Computed values

We ran MACE-MPA-0 (machine-learned potential) on Ga2Al2PAs3 in Amm2 and found that its shear modulus (Hill average) is 37.01 GPa and its Young's modulus (Hill average) is 95.79 GPa.
We ran WC on C40 VSi2 in P6422 and found that its density of states within about 0.2 eV of the Fermi level is 0.586 states/eV per atom.
When hexagonal ZnTe in P63mc (ε_biaxial = +1%, strain plane (0001)) is calculated with HSE06@PBE, the calculated widest gap near the Fermi level is 1.976 eV and the calculated gap between filled and empty levels is 1.976 eV. In experiments on ZnTe (P63mc), the band gap is 2.3 eV (nanostructure, micro-photoluminescence of single nanowires at room temperature).
We ran rev-vdW-DF2 on the neutral S vacancy (V_S) in WHfS2Te2 in P-6m2 (calculated in a cell of 24 atoms) and found that its mean outward shift of the defect site's first shell of neighbours is 0.271 Å and its largest shift of a host atom is 0.963 Å.
We ran MACE-MPA-0 (machine-learned potential) on K12C2TeSe in P2/m and found that its transverse speed of sound in a polycrystal is 1.465 km/s and its elastic Debye temperature is 134.6 K.
When Sr2ZrMnO6 in P4/mmm is calculated with PW91 (remark: not the ground state), the largest spin moment on one atom is 2.747 μB.
We ran DFT (LDA) on the (11-20) surface of B4N2PAs in P3m1 (7.4 Å film) (remark: doubtful: the cells may differ in a second way, such as a distortion that only some of them made, so their differences needn't come from the stated change) and found that its ionization energy is 4.7 eV.
We ran SevenNet-0 (machine-learned potential) on the neutral Ca vacancy (V_Ca) in cubic CaTiO3 (40-atom supercell, referenced to the pure elements) and found that its formation energy is 7.3 eV.
When the neutral C vacancy (V_C) (site 4 of 5) in Sn2Si4C5Ge in Cm (calculated in a cell of 36 atoms) is calculated with DFT (LDA), the density of states within about 0.4 eV of the Fermi level is 0.041 states/eV per atom.
We ran r²SCAN+rVV10 on a neutral Mo vacancy in WMoSe2Te2 in P-6m2 (under -0.75% of biaxial strain in the (0001) plane (on the ordered crystal's own axes), 24-atom cell, from the pure elements) (remark: doubtful: it includes the strain energy of another functional's geometry) and found that its formation energy is 5.5 eV.
We ran rVV10 on a neutral O interstitial defect (O_i) in GeBi3SbTe7 in P3m1 (36-atom supercell, referenced to the pure elements) and found that its formation energy is -0.6 eV.
We ran DFT (PBEsol) on Ag5PS4Cl2 in Amm2 and found that its calculated widest gap near the Fermi level is 1.336 eV and its calculated gap between filled and empty levels is 1.336 eV. In the lab, it shows an optical gap of 2.71 eV (at room temperature, by diffuse reflectance).
When a freestanding sheet of HfTaSe4 in C2/m (4 layers thick) is calculated with DFT (LDA), the density of states within about 0.2 eV of the Fermi level is 0.352 states/eV per atom.
We ran MS2 on Ag substituting for Pb in a sheet of PbSb2Te4 (1 in 4) and found that its calculated widest gap near the Fermi level is 0.789 eV and its calculated gap between filled and empty levels is 0.000 eV.
When γ-SnF2 (001) (thickness t = 12.4 Å) is calculated with hybrid DFT (HSE06), the calculated band gap is 4.4 eV.
When Sr2AlGaGe2 in Pmm2 is calculated with PBEsol+D3(BJ), the density of states within about 0.4 eV of the Fermi level is 0.417 states/eV per atom.
When a substitutional Zn impurity at the Ga site (Zn_Ga) (next to 2 As and 2 P) in Ga4P3As in P-4m2 (1 in every 16 substituted) is calculated with PET-OMAD-S (machine-learned potential), the substitution energy is 0.6 eV.
We ran DFT (PBEsol) on Ca3MgSe4 in Pm-3m and found that its formation energy is -1.8 eV per atom.
When the (110) surface of antifluorite K2O in Fm-3m (6.7 Å film) is calculated with DFT (PBEsol), the surface energy is 0.4 J/m².
We ran DFT (r2SCAN) on NbAs (100) in I41md (thickness t = 6.9 Å) and found that its work function is 4.7 eV.
When a sheet of BiSbTe3 is calculated with WC, the ionization energy is 5.2 eV.
We ran DFT (PBEsol) on a substitutional Er impurity at the Ti site (Er_Ti) in TiO2 in P6222 (1 in every 9 substituted) and found that its net spin moment of the cell is 4 μB and its largest spin moment on one atom is 3.066 μB.
We ran DFT (PBEsol) on Fe3Co2Ni (110) in P4/mmm (thickness t = 4.1 Å) and found that its density of states within about 0.2 eV of the Fermi level is 0.706 states/eV per atom and its largest spin moment on one atom is 2.946 μB.
When CaC2-II (010) in C2/c (thickness t = 4.1 Å) is calculated with DFT (r2SCAN), the surface energy is 0.9 J/m².
We ran PET-MAD-S 1.6 (machine-learned potential) on the (110) surface of Y2Sc2InN5 in I4/mmm (7.1 Å film) and found that its surface energy is 1.1 J/m².
We ran DFT (PBEsol) on NaCoO2 (010) in Pmmn (thickness t = 8.6 Å) and found that its density of states within about 0.2 eV of the Fermi level is 0.504 states/eV per atom, its spin polarisation near the Fermi level is -85.64 % and its largest spin moment on one atom is 1.392 μB.
When a neutral Al antisite on the Ga site (Al_Ga) in GaAlO3 in R3c (40-atom supercell, referenced to the pure elements) is calculated with PBE+D3(BJ) (remark: doubtful: it includes the strain energy of another functional's geometry), the formation energy is -2.9 eV.
We ran DFT (PBE) on HfSnSO3 in Cm and found that its volume is 15 Å³ per atom.
When WP in P-6m2 is calculated with DFT (PBE), the density of states within about 0.4 eV of the Fermi level is 0.368 states/eV per atom.
We ran DFT (PBEsol) on Si4Sn3Ge in Pm-3m and found that its density of states within about 0.4 eV of the Fermi level is 0.584 states/eV per atom and its highest zone-centre vibration of the computed cell is 263.5 cm⁻¹.
When ScLa2AlO6 in R-3 is calculated with DFT (LDA), the highest zone-centre vibration of the computed cell is 743.0 cm⁻¹.
When a freestanding sheet of WMoS2Se2 in Cm (2 layers thick) is calculated with PBE+D3(BJ) (remark: doubtful), the ionization energy is 5.2 eV.